Crystal & Space group & Case & measured & Functional & Result \\
\hline
K$_{2}$SO$_{4}$ & Fd$\bar{3}$m & - & - & r²SCAN & magnetic moment 0.00 μB/atom \\
LiBeN & P2$_{1}$/c & gap: HSE06, wavelength: 589, thickness: 500 & - & an independent-particle absorption spectrum (r2SCAN+rVV10, shifted to HSE06's gap) & theoretical absorption onset relative to the band gap 0.84 eV; index of refraction n for 589 nm light 2.04; Δn at 589 nm 0.091 \\
CsSnAsSe$_{3}$ & R3m & - & - & r2SCAN+rVV10 & theoretical electronic band gap 1.15 eV \\
SbNOF6 & R3 & - & - & r²SCAN & atomic volume 14.0 A^3/atom \\
CsVBr$_{3}$ & P6$_{3}$/mmc & - & - & PBE & formation energy per atom -1.30 eV per atom \\
YCu2 & P6/mmm & (0001) surface & - & r²SCAN & specific surface energy 1.34 J m⁻² \\
V(PO$_{4}$)(OH) & C2/c & - & - & r²SCAN & formation energy per atom -2.24 eV per atom \\
Li$_{4}$TiS$_{4}$ & I$\bar{4}$2m & - & - & r²SCAN & volumetric mass density 1.83 g/cm3; E$_{compound}$ − E$_{competing}$ phases 35 meV per atom; cohesion energy 4.04 eV per atom \\
Eu$_{2}$GeS$_{4}$ & P2$_{1}$ & - & - & r²SCAN & theoretical electronic band gap 0.35 eV \\
P4S5 & P21/m & - & volume 23.20 Å³/atom (diffraction) & r2SCAN+D4 & atomic volume 23.2 A^3/atom \\
LiMn$_{2}$ZnN & P4/mmm & - & - & r²SCAN & atomic volume 12.2 A^3/atom \\
Li2ZnHfO4 & I-4 & - & - & HSE06 & formation energy per atom -2.42 eV per atom \\
LaNiSb$_{2}$ & P4/nmm & - & - & r²SCAN & atomic volume 24.6 A^3/atom \\
SnO & P6$_{3}$/m & - & - & PBE & magnetic moment 0.00 μB/atom \\
Sb$_{2}$O$_{3}$ & C2/m & - & - & r2SCAN+rVV10 & magnetic moment 0.00 μB/atom \\
Ti$_{8}$H$_{7}$ & Fm$\bar{3}$m & - & - & r²SCAN & formation energy per atom -0.33 eV per atom \\
FrAu3S2 & C2 & - & - & HSEsol & magnetic moment 0.00 μB/atom \\
BaInSn & P$\bar{6}$m2 & - & - & r²SCAN & volumetric mass density 5.81 g/cm3; E$_{compound}$ − E$_{competing}$ phases 11 meV per atom; cohesion energy 3.26 eV per atom; density of states at the Fermi energy 0.38 per eV per atom \\
LiCdP & P6$_{3}$mc & - & LiCdP (half-Heusler, F-43m): band gap 1.3 eV & HSE06 & theoretical direct band gap 1.15 eV \\
Fe(OH)2F & Cc & - & - & a study of an altermagnet's splitting in HSE06 (with r2SCAN's k-mesh correction) & HSE06-calculated average altermagnetic (AM) splitting of opposite-spin bands 0.051 eV \\
ZnCrVO$_{5}$ & C2/c & - & - & r2SCAN+U & formation energy per atom -2.17 eV per atom \\
Al$_{3}$BC & Pnma & - & - & r²SCAN & atomic volume 12.1 A^3/atom \\
BiNiReO$_{6}$ & Cc & - & - & r2SCAN+U & magnetic moment 0.00 μB/atom \\
NOBr$_{3}$ & P2$_{1}$/m & - & - & r2SCAN+D4 & volumetric mass density 3.19 g/cm3; E$_{compound}$ − E$_{competing}$ phases 116 meV per atom \\